Calculated properties

hybrid DFT (HSE06) predicts that LuAlB2O6 (R-3, No. 148) (under biaxial strain of +0.8% in the (0001) plane) has a theoretical smallest direct gap of 7.828 eV, a median energy of the optical transitions of 14.01 eV, an energy relative to the unstrained cell of 1.475 meV/atom and a mean in-plane stress, positive in tension of 3.423 GPa. DFT (PBEsol) gives CsKNH5 (Cm, No. 8) a theoretical smallest direct gap of 3.358 eV. HSE06+D3(BJ) predicts that C6Cl4BrNO (P2_1, No. 4) has a theoretical smallest direct gap of 2.582 eV. HSE06+D3(BJ) predicts that ordered SnTe0.25S1.75 (P3m1, No. 156) ((0001) in-plane biaxial strain of +3%, no out-of-plane cell relaxation) has a theoretical smallest direct gap of 1.683 eV. HSE06+D3 predicts that germanium tetrabromide (I-42m, No. 121) (at a pressure of 6 GPa) has a theoretical smallest direct gap of 3.754 eV. RS-DDH predicts that SrCuSeF (P4/nmm, No. 129) has a theoretical smallest direct gap of 2.610 eV and a median energy of the optical transitions of 7.226 eV. As measured, SrCuSeF (P4/nmm) has an optical gap of 2.8 eV (at an unstated temperature, by optical transmission, on a film). N12 gives Zn2Sn2As3P (C2) a theoretical smallest direct gap of 0.234 eV. hybrid DFT (HSE06) gives Na2FeC5N6H4O3 (Pnnm, No. 58) (under biaxial strain of -2% in the (001) plane) a theoretical smallest direct gap of 4.023 eV and a hole mass (harmonic mean over directions) of 4.272 m_e. As measured, unstrained Na2FeC5N6H4O3 (Pnnm) has an optical gap of 2.5 eV (single crystal, along c, 100 K, polarized absorption). DFT (PBEsol) gives chalcopyrite silver indium telluride (remark: doubtful: the gap is so narrow that the bands may be crossed or inverted) a theoretical smallest direct gap of 0.077 eV. As measured, it has a smallest direct gap of 1.12 eV (300 K, absorption). OFR2 predicts that RbAuTeSe2 (C2/c) has a theoretical smallest direct gap of 1.209 eV. GW (G0W0@r2SCAN) gives SnTeS4 (P-1, No. 2) (under biaxial strain of +0.5% in the (100) plane) a theoretical smallest direct gap of 1.527 eV. HSEsol predicts that CaSn2S3 (I4/mmm, No. 139) has a theoretical smallest direct gap of 0.547 eV and a hole mass (harmonic mean over directions) of 0.099 m_e. r2SCAN+rVV10 gives SiBi4Te7 (P-3m1, No. 164) a theoretical smallest direct gap of 0.746 eV. evGW0@r2SCAN gives AsNi2GaO6 (R3, No. 146) a theoretical smallest direct gap of 2.945 eV. DFT (r2SCAN) predicts that GaLuO3 (Cmcm, No. 63) has a theoretical smallest direct gap of 4.105 eV. LDA (VWN) gives ordered ZnS0.5Se0.5 (P-4m2, No. 115) a theoretical smallest direct gap of 1.428 eV. hybrid DFT (HSE06) predicts that BeZn2Se2Te (P3m1, No. 156) ((10-10) in-plane biaxial strain of +2.25%, no out-of-plane cell relaxation) has a theoretical smallest direct gap of 1.403 eV, a hole mass (harmonic mean over directions) of 0.338 m_e, an energy relative to the unstrained cell of 9.880 meV/atom and a mean in-plane stress, positive in tension of 3.037 GPa. HSEsol predicts that ordered Rb0.5Li0.5HBrCl (C2, No. 5) (uniaxially strained by -1.2% along [010]) has a theoretical smallest direct gap of 5.540 eV. PBEsol+D3(BJ) gives Cu3AgCd2Si2S4Te4 (C2, No. 5) a theoretical smallest direct gap of 0.231 eV. hybrid DFT (HSE06) predicts that CuNCO (Cm, No. 8) (uniaxially strained by +1.2% along [010]) has a theoretical smallest direct gap of 4.325 eV. hybrid DFT (HSE06) gives Sr2Sc2O5 (P4/mmm, No. 123) a theoretical smallest direct gap of 3.501 eV. hybrid DFT (HSE06) gives M-type lutetium tantalate (C2/c, No. 15) (under biaxial strain of +1% in the (001) plane) a theoretical smallest direct gap of 5.901 eV, a hole mass (harmonic mean over directions) of 1.755 m_e, an energy relative to the unstrained cell of 1.828 meV/atom and a mean in-plane stress, positive in tension of 2.533 GPa. r2SCANh gives SrB2PbO6 (R-3, No. 148) a theoretical smallest direct gap of 4.200 eV. PBEsol+D3(BJ) gives Au5FCl4 (I4/mmm, No. 139) a theoretical smallest direct gap of 1.218 eV. HSE06+D3 predicts that ordered Sn0.5Ge0.5SSe (Cm, No. 8) (under biaxial strain of -1% in the (100) plane) has a theoretical smallest direct gap of 1.177 eV, a hole mass (harmonic mean over directions) of 0.616 m_e, an energy relative to the unstrained cell of 2.479 meV/atom and a mean in-plane stress, positive in tension of -1.714 GPa. rev-vdW-DF2 predicts that ordered GaSe0.625S0.375 (P3m1, No. 156) (under biaxial strain of +2% in the (0001) plane) has a theoretical smallest direct gap of 0.503 eV. hybrid DFT (HSE06) predicts that cubic perovskite TlCaF3 has a theoretical smallest direct gap of 5.816 eV and a median energy of the optical transitions of 9.566 eV. OFR2 gives HfTiS3Se (Pm) a theoretical smallest direct gap of 0.346 eV. hybrid DFT (HSE06) predicts that CuNb13O33 (C2/m, No. 12) (under biaxial strain of +1.5% in the (100) plane) has a theoretical smallest direct gap of 2.434 eV, an energy relative to the unstrained cell of 5.617 meV/atom and a mean in-plane stress, positive in tension of 4.230 GPa. r2SCAN+rVV10 gives ordered PbS0.5Se0.5 (P4/nmm, No. 129) a theoretical smallest direct gap of 0.546 eV. As measured, PbS0.5Se0.5 (alloy, Fm-3m) has a band gap of 0.33 eV (300 K). HSE06@PBE predicts that Ga4Al3As7 (P1, No. 1) has a theoretical smallest direct gap of 1.800 eV. SG4 gives ordered Ta0.5Nb0.5I3Br (C2, No. 5) a theoretical smallest direct gap of 0.312 eV.